Computed values

[GGA-PBEsol] Ni2Ga2Si (space group P-3m1) (remark: without LO-TO splitting): highest phonon wavenumber at q = 0 (without LO–TO splitting) = 342 cm⁻¹
[HSE] ZrZnAg (space group P4/nmm, #129) (remark: without LO-TO splitting): highest phonon wavenumber at q = 0 (without LO–TO splitting) = 201 cm⁻¹
[GGA-PBEsol] RbLiS (space group P-6m2, #187) (remark: without LO-TO splitting): highest phonon wavenumber at q = 0 (without LO–TO splitting) = 386 cm⁻¹
[GGA-PBEsol] LaLiSTe (space group R-3m, #166), (10-10) plane strained biaxially by +1.5%, remaining dimensions unchanged (remark: without LO-TO splitting): highest phonon wavenumber at q = 0 (without LO–TO splitting) = 294 cm⁻¹
[PET-OMat-S+D3(BJ) (machine-learned potential)] Sb4Se3 (space group R-3m, #166), at p = 2 GPa (remark: without LO-TO splitting): highest phonon wavenumber at q = 0 (without LO–TO splitting) = 193 cm⁻¹
[GGA-PBEsol] TaSc2Ru3 (space group P4/mmm, #123) (remark: without LO-TO splitting): highest phonon wavenumber at q = 0 (without LO–TO splitting) = 321 cm⁻¹
[GGA-PBEsol] CdHg2ZnTe4 (space group P-4m2, #115) (remark: without LO-TO splitting): highest phonon wavenumber at q = 0 (without LO–TO splitting) = 172 cm⁻¹
[SevenNet-0+D3(BJ) (machine-learned potential)] CdZn3GeO6 (space group R3m), on the lattice of CdZn3SnO6 (remark: without LO-TO splitting): highest phonon wavenumber at q = 0 (without LO–TO splitting) = 575 cm⁻¹
[r²SCAN] Hf2Cr3Mn (space group R-3m, #166), uniaxial [11-20] strain of +2.4% (remark: without LO-TO splitting): highest phonon wavenumber at q = 0 (without LO–TO splitting) = 346 cm⁻¹
[AM05] ZrCuAl2 (space group P4/mmm) (remark: without LO-TO splitting): highest phonon wavenumber at q = 0 (without LO–TO splitting) = 356 cm⁻¹
[PET-MAD-S 1.6 (machine-learned potential)] GaAl2As2P (space group I-4m2) (remark: without LO-TO splitting): highest phonon wavenumber at q = 0 (without LO–TO splitting) = 412 cm⁻¹
[GGA-PBEsol] SnGePb6 (space group P3m1, #156) (remark: without LO-TO splitting): highest phonon wavenumber at q = 0 (without LO–TO splitting) = 159 cm⁻¹
[DFT-LDA] CaSn2 (space group P-3m1, #164), uniaxial [11-20] strain of +3% (remark: without LO-TO splitting): highest phonon wavenumber at q = 0 (without LO–TO splitting) = 164 cm⁻¹
[GGA-PBEsol] PbCdSTe (space group P3m1) (remark: without LO-TO splitting): highest phonon wavenumber at q = 0 (without LO–TO splitting) = 241 cm⁻¹
[GGA-PBEsol] VRh (space group P2/m) (remark: without LO-TO splitting): highest phonon wavenumber at q = 0 (without LO–TO splitting) = 297 cm⁻¹
[r²SCAN] Ba2CdH6 (space group P-3m1), on the lattice of Ba2MgH6 (remark: without LO-TO splitting): highest phonon wavenumber at q = 0 (without LO–TO splitting) = 1237 cm⁻¹
[GGA-PBEsol] Y2Sc2Sn2N (space group I4/mmm, #139) (remark: without LO-TO splitting): highest phonon wavenumber at q = 0 (without LO–TO splitting) = 452 cm⁻¹
[r²SCAN] In4AlP4Sb (space group Imm2, #44) (remark: without LO-TO splitting): highest phonon wavenumber at q = 0 (without LO–TO splitting) = 394 cm⁻¹
[HSE] W2RuNi (space group P4/mmm) (remark: without LO-TO splitting): highest phonon wavenumber at q = 0 (without LO–TO splitting) = 251 cm⁻¹
[SevenNet-l3i5 (machine-learned potential)] BaCaOS (space group P63mc, #186) (remark: without LO-TO splitting): highest phonon wavenumber at q = 0 (without LO–TO splitting) = 548 cm⁻¹
[GGA-PBEsol] HgSbOSe (space group C2, #5) (remark: without LO-TO splitting): highest phonon wavenumber at q = 0 (without LO–TO splitting) = 484 cm⁻¹
[r²SCAN] rhombohedral LiNbO3 (space group R3c, #161), (0001) plane strained biaxially by +2%, remaining dimensions unchanged (remark: without LO-TO splitting): highest phonon wavenumber at q = 0 (without LO–TO splitting) = 878 cm⁻¹; vs observed: unstrained LiNbO3 (R-3): highest zone-centre phonon 738 cm⁻¹ (powder, Raman scattering)
[PET-OMAD-S+D3(BJ) (machine-learned potential)] Ti2Sn3S7Se3 (space group P3m1) (remark: without LO-TO splitting): highest phonon wavenumber at q = 0 (without LO–TO splitting) = 368 cm⁻¹
[PBEsol+D3(BJ)] RbAgS (space group P63/mmc, #194) (remark: without LO-TO splitting): highest phonon wavenumber at q = 0 (without LO–TO splitting) = 239 cm⁻¹